When Al4P3As (R3m) is calculated with GFN1-xTB (tight binding), the G$_{H}$ is 35.52 GPa, the polycrystalline Young's modulus (Hill) is 90.96 GPa, the C11 is 124.5 GPa, the C12 is 45.53 GPa, the C13 is 37.09 GPa and the C33 is 132.6 GPa.

We ran PBEsol on GaSb (-3.6% biaxial strain in (001), no Poisson relaxation) and found that its strain-induced change in total energy is 30.53 meV atom⁻¹ and its avg. in-plane stress (+ = tension) is -5.068 GPa.

As measured, LaNi2 (Fd-3m) has a = 7.247 Å (diffraction). We ran PBEsol on C15 LaNi$_{2}$ (Fd-3m) and found that its density is 9.000 g/cm3, its average nearest-neighbor distance is 2.704 angstrom, its cell length a is 7.232 angstrom and its mean bond length between the La site and its 16 nearest neighbours is 3.032 angstrom.

When trigonal IrRhPt$_{2}$ (P3m1) is calculated with r²SCAN, the direction-averaged ρλ is 5.128 10⁻¹⁶ Ω m², the in-plane ρλ product is 4.461 10⁻¹⁶ Ω m², the ρλ along the c-axis is 7.318 10⁻¹⁶ Ω m², the Poisson's ratio ν$_{H}$ in the Hill approximation is 0.351, the polycrystalline longitudinal elastic wave velocity v$_{l}$ is 4.657 km/s and the aggregate shear-wave velocity V$_{S}$ is 2.233 km/s.

When V3NbN4 (Pm-3m) is calculated with r²SCAN, the cell volume per atom is 9.2 Å^3/atom.

When hexagonal LiBaAs (P6$_{3}$/mmc) is calculated with PBEsol, the formation energy is -1.00 eV atom⁻¹.

When trigonal MgZnO$_{2}$ (P3m1) (+4.5% strain applied along the [0001] axis) is calculated with rigid-ion Morse (force field), the strain-induced change in total energy is 6.699 meV atom⁻¹ and the applied uniaxial stress (σ > 0 for tension) is 4.583 GPa.

We ran LDA on trigonal CaAlSiH (P3m1) (-3% biaxial strain in (0001), no Poisson relaxation) (remark: doubtful: the gap is so narrow that the bands may be inverted) and found that its m$_{e}$* is 0.41 m_0.

Measurements on Si (Fd-3m) find a volume of 20.02 Å³/atom (diffraction). We ran MEAM (force field) on hexagonal diamond Si and found that its cell volume per atom is 20.1 Å^3/atom.

When cubic Mg$_{3}$PbS$_{4}$ (Pm-3m) is calculated with PBEsol, the mean density of states in a window of roughly ±0.4 eV centred on E$_{F}$ is 0.038 states/eV per atom, the G$_{H}$ is 42.96 GPa, the polycrystalline Young's modulus (Hill) is 106.9 GPa, the highest phonon frequency at q = 0 for the cell used in the calculation is 257.8 cm^-1, the excess enthalpy over a mechanical mixture of Fm-3m PbS and Fm-3m MgS is 149.7 meV atom⁻¹ and the Poisson's ratio ν$_{H}$ in the Hill approximation is 0.244.

When cubic Y$_{4}$Bi$_{3}$As (Pm-3m) is calculated with PBEsol, the G$_{H}$ is 38.01 GPa, the polycrystalline Young's modulus (Hill) is 95.23 GPa, the highest phonon frequency at q = 0 for the cell used in the calculation is 172.0 cm^-1, the excess enthalpy over a mechanical mixture of Fm-3m YAs and Fm-3m YBi is 64.18 meV atom⁻¹, the Poisson's ratio ν$_{H}$ in the Hill approximation is 0.253 and the polycrystalline longitudinal elastic wave velocity v$_{l}$ is 3.879 km/s.

In experiments on NaBr (Fm-3m) at ambient pressure, the longitudinal speed of sound is 3.284 km/s (298 K) and the transverse speed of sound is 1.885 km/s (298 K). In experiments on NaBr (cubic, Fm-3m) at ambient pressure, the Debye temperature is 225 K (single crystal). In experiments on NaBr (rock salt, Fm-3m) at ambient pressure, the Poisson's ratio is 0.267 (300 K, Hill average of single-crystal constants, ultrasonic pulse). In experiments on NaBr (rock-salt, Fm-3m) at ambient pressure, the C44 is 9.7 GPa (single crystal, 293 K). We ran PBEsol on rock-salt NaBr (Fm-3m) (at 6 GPa) and found that its C44 is 9.97 GPa, its Poisson's ratio ν$_{H}$ in the Hill approximation is 0.324, its polycrystalline longitudinal elastic wave velocity v$_{l}$ is 4.307 km/s, its aggregate shear-wave velocity V$_{S}$ is 2.198 km/s and its elastic-constant Debye temperature T$_{D}$ is 263.0 K.